In1 O4 V1 (space group I4$_{1}$/amd)
functional: B3LYP+SOC
V/N: 12.5 Å^3/atom
measured: In1 O4 V1 (Cmcm): volume 13.53 Å³/atom (diffraction)

Al1 Ga3 N3 Sb1 (space group R3m)
functional: GGA-PBEsol
V/N: 14.7 Å^3/atom

HSbS2 (space group C2/m), +1.6% biaxial strain in the (010) plane
functional: BEEF-vdW
V/N: 24.8 Å^3/atom

As1 P1 S4 Ti4 (space group P2/m)
functional: r2SCAN+D3(BJ)
V/N: 17.9 Å^3/atom

Fe3 Mg1 Sn2 (space group P6/mmm)
functional: MACE-MPA-0 (machine-learned potential)
V/N: 17.9 Å^3/atom

Al5 Hf1 (space group Cmmm), -1% uniaxial strain along [001]
functional: r2SCAN-L
V/N: 16.4 Å^3/atom

Re4S3Se5 (space group P3m1)
functional: rev-vdW-DF2
remark: doubtful: it relaxed to a cell whose proportions differ from the given one's by over 8%
V/N: 18.8 Å^3/atom

Cs1 Gd1 O2 (space group P6$_{3}$/mmc)
functional: GGA-PBEsol
V/N: 18.5 Å^3/atom

V3TaRu2 (space group P4/mmm)
functional: r²SCAN
V/N: 14.1 Å^3/atom

Ca4 Ge3 Mg4 Sn1 (space group I4mm)
functional: r2SCAN+SOC
V/N: 24.6 Å^3/atom

Sr2AlAsO6 (space group Fm-3m)
functional: r²SCAN
V/N: 10.7 Å^3/atom

Nb6 Pd1 Ta1 (space group Pm-3)
functional: GGA-PBEsol
V/N: 17.4 Å^3/atom